Compound & Symmetry & Functional & Remark & Result & observed \\
\hline
Ti4O7 & P-1 & revPBE+D3 & - & magnetic moment per atom 0.08 Bohr magnetons per atom & - \\
zinc aluminate spinel & Fd-3m & PBE0 & the highest of several & zone-center LO phonon frequency 838 cm⁻¹ & - \\
La3S4 & I-43d & PBEsol, at 300 K with vibrations, on the crystal relaxed again in that & - & cell volume per atom 23.1 A^3/atom & volume = 23.76 Å³/atom (diffraction) \\
manganese distannide & I4/mcm & r²SCAN & - & E_coh 3.21 eV/atom & - \\
chalcopyrite zinc germanium diphosphide & - & r2SCAN+D3 & the highest polar mode's & zone-center transverse-optic mode frequency ω_TO 402 cm⁻¹ & - \\
YFe3 & R-3m & HSEsol & - & cell volume per atom 16.2 A^3/atom & - \\
bismuth tetrathiophosphate & Ibca & HSE06, corrected for spin-orbit coupling & - & formation enthalpy -0.28 eV/atom & - \\
KCu3S2 & C2/m & HSE06+D3 & - & unit cell dimension a 14.452 Å; unit cell dimension b 3.836 Å; c-axis lattice parameter 7.951 Å; unit-cell angle β 113.60 degrees & a = 14.773, b = 3.946, c = 8.182 Å (single crystal, X-ray diffraction, on the paper's own axes) \\
thortveitite-type dimanganese diphosphate & C2/m & RPBE & - & static k value 18.6 & static permittivity = 7.34 (ceramic, microwave frequency) \\
cubic rubidium tetrahydridoborate & F-43m & BEEF-vdW & - & cell volume per atom 15.1 A^3/atom & - \\
1T-vanadium(IV) selenide & - & revTPSS & - & stiffness matrix element C33 20.7 GPa; stiffness matrix element C44 11.5 GPa; stiffness matrix element C66 51.5 GPa & - \\
Tl6SI4 & P4/mnc & r2SCAN+rVV10 & - & unit cell dimension a 9.123 Å; c-axis lattice parameter 9.635 Å & a = 9.176, c = 9.588 Å (293 K, diffraction) \\
columbite calcium metaniobate & - & r2SCAN+rVV10 & - & static k value 18.3 & static permittivity = 22.8 (298 K, component 11, at 5-500 kHz) \\
grossular (Ca3Al2Si3O12) & - & vdW-DF-cx & - & sound velocity, longitudinal 9.13 km/s; transverse acoustic velocity 5.34 km/s; T_D 807 K & longitudinal speed of sound = 9.31 km/s (grossular, 298 K, Voigt-Reuss-Hill average), transverse speed of sound = 5.43 km/s (grossular (garnet)), Debye temperature = 816 K (single crystal, from elastic constants, mean sound speed from measured single-crystal elastic constants) \\
aluminium trichloride & C2/m & HSE06+D3 & - & cell volume per atom 21.7 A^3/atom & volume = 22.09 Å³/atom (diffraction) \\
cubanite (CuFe2S3) & - & PBE+D3 & D3 may have made this false & G_iso 20.0 GPa; E (polycrystalline average) 54.6 GPa; Poisson's ratio (polycrystalline average) 0.368; stiffness matrix element C11 117 GPa; stiffness matrix element C12 58.9 GPa; stiffness matrix element C13 50.6 GPa & - \\
BiVO2(SeO3)2 & P2_1/c & GGA-PBE & it relaxed far from the starting structure & theoretical minimum direct band gap 2.68 eV & - \\
CsCu2I3 & Cmcm & GGA-PBE & it relaxed far from the starting structure & formation enthalpy -0.63 eV/atom & - \\
orthorhombic palladium disulfide & Pbca & revPBE & it relaxed far from the starting structure & cell volume per atom 34.8 A^3/atom & volume = 18.99 Å³/atom (diffraction) \\
pyrite-type manganese ditelluride & - & PBE+U & in its own antiferromagnetic order & magnetic moment per atom 0.00 Bohr magnetons per atom & - \\
C14 Laves phase NbFe2 & P6_3/mmc & optB88-vdW & - & formation enthalpy -0.16 eV/atom & formation enthalpy = -61.4 kJ/mol (C14) \\
manganese metagermanate & Pbca & r²SCAN & - & formation enthalpy -1.88 eV/atom & - \\
Ba3Bi2TeO9 & P-3c1 & revPBE+D3 & - & theoretical minimum direct band gap 2.22 eV & - \\
AgVO2(IO3)2 & Pccn & HSE & - & unit cell dimension a 10.619 Å; unit cell dimension b 18.789 Å; c-axis lattice parameter 14.126 Å & - \\